Computed values

SevenNet-l3i5 (machine-learned potential) predicts that intermetallic Au7Mn2 [P-31m] (remark: not the ground state) has a volume of 16.9 Å³/atom.
r²SCAN+rVV10 gives Hf3Se9TeV2 [P3m1] a lattice constant a of 3.668 Å, a lattice constant c of 30.87 Å, a density of 6.810 g/cm³ and a mean distance to the nearest neighbour of 2.618 Å.
HSE12 gives C4GeSi3 [P3m1] (remark: doubtful: it includes the strain energy of another functional's geometry) an energy relative to the Cm order with 42% unlike pairs of 4.967 meV/atom.
PBEsol predicts that the calcium cadmium oxide Ca3CdO4 [R-3m] has a mean electron mass of 0.52 m_e.
rev-vdW-DF2 predicts that Zr2SnS6 [P-3m1] (-1.2% biaxial strain in the (0001) plane) has a hole mass (harmonic mean over directions) of 0.765 m_e, an energy relative to the unstrained cell of 3.395 meV/atom and a mean in-plane stress, positive in tension of -1.944 GPa.
PET-OMAD-S (machine-learned potential) gives Mg3Hg5S8 [R3m] (at 3 GPa) a volume of 23.1 Å³/atom.
r²SCAN+D3(BJ) predicts that C8H4As2 [P21/c] (at 4.5 GPa) has a volume of 11.4 Å³/atom.
PBEsol+DMFT gives intermetallic Ni3In [P63/mmc] (-1.6% uniaxial strain along [0001]) a largest lasting moment of a d shell in the paramagnet of 0.175 μB, a largest instantaneous moment of a d shell of 1.002 μB and a mass enhancement of the quasiparticles of 1.844.
r2SCAN gives intermetallic Co3Ga [Fm-3m] a volume of 11.4 Å³/atom.
rVV10 gives C7H4Cl2O [P21] a volume of 12.1 Å³/atom. Experimentally, it has a volume of 12.56 Å³/atom (120 K, diffraction).
SCAN gives D022 NbPd3 [I4/mmm] (-2.4% biaxial strain in the (001) plane) a volume of 14.8 Å³/atom. In the lab, unstrained NbPd3 (I4/mmm) shows a volume of 14.90 Å³/atom (diffraction).
r2SCAN gives intermetallic YCo5 [P6/mmm] a density of states within about 0.2 eV of the Fermi level of 1.246 states/eV per atom, a spin polarisation near the Fermi level of -76.61 % and a largest spin moment on one atom of 1.785 μB. Measurements on YCo5 (P6/mmm) find an ordered moment of 1.77 μB (CaCu5 type, for Co, 2c site, neutron diffraction).